Calculated properties

LaCrGe<sub>3</sub> (P6<sub>3</sub>/mmc), +1.5% biaxial strain in the (11-20) plane
functional: DFT-PBE
volume: 20 Å³/atom
measured: unstrained LaCrGe3 (P63/mmc): volume 19.20 Å³/atom (295 K, diffraction)

Pb<sub>2</sub>ZrSnO<sub>6</sub> (Amm2)
functional: MACE-MPA-0 (machine-learned potential)
volume: 15 Å³/atom